First-principles data

FeK3Te2O9 (space group R-3m) by r²SCAN => ΔEf -1.46 eV atom⁻¹
AuIn2 (space group Fm-3m) by r²SCAN => computed electronic band gap 0.00 eV [expt.: band gap 0 eV (a metal, no gap)]
LuBa2SbO6 (space group Fm-3m) by HSE06 => computed electronic band gap 5.41 eV
RhGeS (space group P21/c) by r²SCAN => ΔEf -0.57 eV atom⁻¹
MnMgGe2O6 (space group C2/c) by r²SCAN+U => magnetic moment 0.00 μB per atom
Mn2Y3Li2Te8 (space group R-3m) by GGA-PBE => computed electronic band gap 0.00 eV
Ir2CaGe2 (space group I4/mmm) by GGA-PBE => ΔEf -0.65 eV atom⁻¹
Ir2CoGdB2 (space group P6222) by r²SCAN => modulus of rigidity 129.9 GPa, Young's modulus 328 GPa
EuLi2Sb2 (space group P4/nmm) by GGA-PBE => ΔEf -0.76 eV atom⁻¹
ZnCa2As2 (space group Ibam) by GGA-PBE => ρ_calc 4.07 g/cm^3, cohesive energy Ec 3.12 eV atom⁻¹
Bi2Ag3K2Cs (space group R-3m) by r²SCAN+rVV10 => magnetic moment 0.00 μB per atom
RhNi2Co3 (space group P-62m) by r²SCAN => ΔEf -0.02 eV atom⁻¹
trigonal Te (space group P3121) by GGA-PBE => ρ_calc 6.04 g/cm^3, ΔE vs. competing phases 0 meV per atom, cohesive energy Ec 2.42 eV atom⁻¹ [expt.: density 6.24 g/cm³ (hexagonal-rhombohedral, metallic), cohesive energy 197 kJ/mol (atomisation energy)]
BaBi2Te4 (space group I-42d) by HSE06 => computed electronic band gap 0.62 eV
BiCs4Cl (space group I41/amd) by r²SCAN+rVV10 => ρ_calc 3.94 g/cm^3, ΔE vs. competing phases 88 meV per atom, cohesive energy Ec 2.21 eV atom⁻¹
technetium tribromide (TcBr3) (space group P-62m) by r²SCAN+rVV10 => cell volume per atom 27.3 Å³/atom [expt.: TcBr3 (Pmmn): volume 26.39 Å³/atom (149 K, diffraction)]
TaTlNa2Te4 (space group I-42m) by r²SCAN+rVV10 => cell volume per atom 32.8 Å³/atom
GaNb2B2 (space group P4/mbm) by r²SCAN => magnetic moment 0.00 μB per atom
RhNa2H5 (space group Fmm2) by r²SCAN => cell volume per atom 11.9 Å³/atom
LiAlPoTe (space group I212121) by an optimally tuned hybrid (PBE-based, with a spin-orbit correction) => computed direct–fundamental bandgap difference (optimally tuned hybrid functional) 0.00 eV
UPaO5 (space group Ima2) by r²SCAN+rVV10 => ρ_calc 9.37 g/cm^3, cohesive energy Ec 7.54 eV atom⁻¹
CuNaTeF (space group P4/nmm) by r²SCAN => cell volume per atom 20.5 Å³/atom
TaTl3S4 (space group I-43m) by rev-vdW-DF2 => ρ_calc 6.72 g/cm^3, ΔE vs. competing phases -36 meV per atom
Re2MoW (space group P4/mmm) by GGA-PBE => cell volume per atom 15.5 Å³/atom